Calculated properties

formula; symmetry; case; method; remark; result; experimental value
tetragonal Ir₃Al; I4/mcm; at p = 5 GPa; r2SCAN; -; volume 13.9 Å³ per atom; -
Mg2ScPd9; R-3m; -; PBEsol; -; volume 16.6 Å³ per atom; -
rhombohedral LiScO₂; R3̄m; -; PBEsol+U; -; volume 12.3 Å³ per atom; -
monoclinic Ga₆InN₂As₅; Cm; -; PBEsol; -; volume 19.5 Å³ per atom; -
rhombohedral CH₆BF₄N₃; R3m; at p = 4 GPa; GAM; -; calculated band gap 5.65 eV; CH6BF4N3 (R3m) at ambient pressure: optical gap 6.42 eV (UV transmission cut-off edge)
tetragonal Sc₂MnGa; P4/mmm; -; MACE-MPA-0 (machine-learned potential); -; lowest zone-center optical phonon frequency (negative if imaginary) 123.1 cm-1; -
monoclinic Ca₄AgPd₃Zn₂; C2; -; AM05; -; volume 21.2 Å³ per atom; -
Ni5AgIn9; P31m; -; PBEsol; -; "electronic DOS in a window of about ±0.4 eV centered on the Fermi energy 0.304 states/eV per atom; Voigt–Reuss–Hill shear modulus 49.51 GPa; Young's modulus (Voigt–Reuss–Hill average) 128.3 GPa; C11 162.3 GPa; C12 84.92 GPa; C13 59.71 GPa"; -
orthorhombic In₅GaAs₃Sb₃; Pmm2; -; PBEsol; -; heat of formation -0.12 eV per atom; -
cubic quadruple perovskite SrMn₇O₁₂; -; biaxially strained by -3% in the (001) plane, cell otherwise fixed; r2SCAN; -; "maximum site-projected spin moment 3.858 μB; E_strained − E_unstrained 31.09 meV per atom; average in-plane stress (tensile positive) -16.84 GPa"; -
trigonal Ge₃SeTe₂; P3m1; -; rev-vdW-DF2; without LO-TO splitting; highest Γ-point phonon frequency 182 cm-1; -
hexagonal CrSnO₂; P6₃/mmc; moments aligned in the same direction; HSE06; -; magnetic moment per atom 0.75 Bohr magnetons per atom; -
monoclinic Ti₃Si₂GeN₈; Cm; at p = 10 GPa; PBEsol; doubtful; harmonic average of the effective mass of holes over crystal directions 0.747 m_e; -
tetragonal Mg₂AuInS₄; I4̄2m; -; r2SCAN; -; heat of formation -1.03 eV per atom; -
tetragonal BaYMn₄P₄; P4/mmm; at p = 3 GPa; LDA; -; "electronic DOS in a window of about ±0.2 eV centered on the Fermi energy 0.887 states/eV per atom; near-EF spin polarization -13.92 %; maximum site-projected spin moment 0.364 μB"; -
monoclinic SrCaPd₂Cd₄Si₂; C2; -; r2SCAN; -; electronic DOS in a window of about ±0.2 eV centered on the Fermi energy 0.471 states/eV per atom; -